Calculated properties

When the (100) face of CaO6SrTi2 (space group I-42m) (10.8-Å-thick slab) is calculated with DFT (r2SCAN), the calculated E_gap is 3.01 eV.

When the (010) face of GeO4Ti (space group Cmmm) (16.3-Å-thick slab) is calculated with HSE03, the valence band maximum below the vacuum level is 8.58 eV.

When the (100) face of Co3O6Pd2Pt (space group C2/m) (19.0-Å-thick slab) is calculated with DFT (LDA), the mean density of states in a window of roughly ±0.2 eV centred on EF is 0.356 states/eV per atom.

We ran optB88-vdW on TiTe2 (space group C2/m) and found that its V/N is 28.4 Å³/atom. As measured, TiTe2 (P-3m1) has a volume of 26.76 Å³/atom (diffraction).